Computed values

Experiment gives Mg2Sn (Fm-3m) a volume of 25.73 Å³/atom (diffraction). PET-MAD-S 1.6+D3(BJ) (machine-learned potential) predicts that cubic dimagnesium stannide has a volume per atom of 25 Å³ per atom.
PBEsol gives lead(II) zirconate (PbZrO₃) (Amm2) a lowest optical-branch frequency at the BZ center (negative for an imaginary mode) of -72.07 cm^-1.
MACE-MPA-0+D3(BJ) (machine-learned potential) predicts that K2Hg2PSb (P-6m2) has a volume per atom of 30 Å³ per atom.
PBE+D3(BJ) predicts that MgN2 (I4/mmm) has a volume per atom of 10 Å³ per atom.
AM05 gives Cu₆SnSi (Pmm2) (uniaxial strain ε = -1.2% along [010]) a density of states N(E) averaged over approximately E_F ± 0.2 eV of 0.242 states/eV per atom, a strain energy per atom of 0.584 meV per atom and a longitudinal stress in uniaxial tension (+) or compression (−) of -1.069 GPa.
Stillinger-Weber (force field) gives Zn₂SeS (P4̄m2) (biaxially strained by +2% in the (001) plane) (remark: without LO-TO splitting) a maximum zone-center phonon frequency (no LO-TO splitting) of 432 cm^-1.
As measured, Mo3Ge (Pm-3n) has a formation enthalpy of -21 kJ/mol, or -0.0544 eV/atom. LDA gives A15 Mo3Ge (Pm-3n) a ΔE_f of -0.2 eV per atom.
LDA predicts that TaNbO₅ (Pm) (uniaxial strain ε = +1% along [001]) (remark: doubtful) has a lattice parameter b of 3.805 angstrom, an average nearest-neighbour interatomic distance of 1.893 angstrom and a d_min(O–first shell) of 1.838 angstrom.
PBE predicts that WMoSe₂Te₂ (P3m1) (biaxially strained by +2.25% in the (0001) plane) (remark: doubtful) has an effective mass of electrons of 0.54 m0.
LDA predicts that InGa₂AlSe₆ (R3) (remark: doubtful: it includes the strain energy of another functional's geometry) has a ΔE_f of -0.5 eV per atom.
PBEsol gives Ni₅Co₃Al₈ (Pmmm) (keeping the Ru₅Co₃Al₈ lattice) a density of states N(E) averaged over approximately E_F ± 0.4 eV of 0.528 states/eV per atom, a spin polarization near the Fermi level of -0.06 % and a max. atomic spin moment m_s of 0.624 Bohr magnetons.
LDA predicts that CrWFe₂Ga₄Ge₄ (I4̄2m) has a ΔE_f of -0.1 eV per atom.
PET-OMat-S (machine-learned potential) predicts that HgZnSe2 (P63mc) has an elastic stiffness coefficient c44 of 17.47 GPa, a polycrystalline Poisson's ratio ν (Hill average) of 0.322, a longitudinal sound velocity v_l (polycrystalline) of 3.338 km/s, a shear sound speed (polycrystalline) of 1.710 km/s and a Debye temperature Θ_D from the average sound velocity of 189.9 K.
Stillinger-Weber (force field) predicts that Zn3S2Se (C222) (-2.4% uniaxial strain along [010]) (remark: doubtful: it relaxed to a cell whose proportions differ from the given one's by over 8%) has a strain energy per atom of 1.745 meV per atom and a longitudinal stress in uniaxial tension (+) or compression (−) of -1.355 GPa.
PBE predicts that IrMoO₅ (Amm2) (biaxially strained by +1.5% in the (001) plane) has a density of states N(E) averaged over approximately E_F ± 0.2 eV of 0.312 states/eV per atom, a strain energy per atom of 8.861 meV per atom and a mean in-plane normal stress in the tension-positive convention of 7.231 GPa.
PBEsol predicts that tetragonal WSi2 (I4/mmm) (+2.4% uniaxial strain along [110], other dimensions held) has an average nearest-neighbour interatomic distance of 2.593 angstrom, a d_min(Si–first shell) of 2.585 angstrom and a longest Si–X distance (X = first-shell neighbor) of 2.672 angstrom.
PBEsol predicts that HgZn₃S₂Se₂ (Amm2) (biaxially strained by -1% in the (010) plane) has a harmonic average of the effective mass of holes over crystal directions of 0.195 m0, a strain energy per atom of 1.896 meV per atom and a mean in-plane normal stress in the tension-positive convention of -1.166 GPa.
HSE06@PBE gives OsSnO (Pmn2₁) (remark: doubtful: the step to a band edge, which was taken from another method's bands, may not hold here) a calculated lowest direct bandgap of 1.383 eV.
Experiment gives Al (Fm-3m) a band gap of 0 eV (a metal, no gap). optB88-vdW gives dhcp aluminium (P6₃/mmc) a calculated band gap of 0.0 eV.
r2SCAN+D3(BJ)-ATM gives InGa3Te2Se2 (P3m1) (+2% uniaxial strain along [0001]) a volume per atom of 29 Å³ per atom.
PBEsol predicts that Hf₃Zr₂C₅ (R3̄m) (uniaxial strain ε = +1% along [0001]) has a volume per atom of 12 Å³ per atom.
CHGNet 0.3.0 (machine-learned potential) gives ScBN₂ (Cm) (biaxially strained by +2% in the (001) plane) a strain energy per atom of 6.460 meV per atom and a mean in-plane normal stress in the tension-positive convention of 4.937 GPa.
PBE predicts that PtNi₇Si₈ (Cm) (+3% strain along the [010] axis, no transverse cell relaxation) (remark: doubtful) has a strain energy per atom of 7.492 meV per atom.
PBE predicts that PbSi₄C₅ (I4̄) (remark: doubtful) has an effective mass of electrons of 0.33 m0.
Experimentally, GaP (F-43m) has a volume of 20.24 Å³/atom (diffraction). CHGNet 0.3.0 (machine-learned potential) predicts that wurtzite gallium monophosphide has a volume per atom of 21 Å³ per atom.
MACE-MPA-0 (machine-learned potential) predicts that Zr₃Ti₃MoN₇ (Cm) (remark: without LO-TO splitting) has a maximum zone-center phonon frequency (no LO-TO splitting) of 516 cm^-1.
As measured, unstrained NaMgBO3 (C2/c) has a volume of 10.02 Å³/atom (295 K, diffraction). PBEsol gives NaMgBO₃ (C2/c) (uniaxial strain ε = -0.5% along [100]) a volume per atom of 10 Å³ per atom.
PBEsol gives LiNbO3-type zinc metagermanate a harmonic average of the effective mass of holes over crystal directions of 2.474 m0.
PBEsol gives TaNbMoC3 (Imm2) a density of states N(E) averaged over approximately E_F ± 0.2 eV of 0.410 states/eV per atom, a direction-averaged Drude plasma frequency of 5.761 eV and a bulk resistivity × MFP, directional mean of 9.525 10⁻¹⁶ Ω m².
LDA predicts that TiTaRu₂ (Fm3̄m) (remark: doubtful) has a density of states N(E) averaged over approximately E_F ± 0.2 eV of 0.899 states/eV per atom.
PBE+D3(BJ) gives InB₃N₄ (Pmm2) a volume per atom of 11 Å³ per atom.
PBE gives Y₃Co₉Ni₄B₂ (P6/mmm) a ΔE_f of -0.3 eV per atom.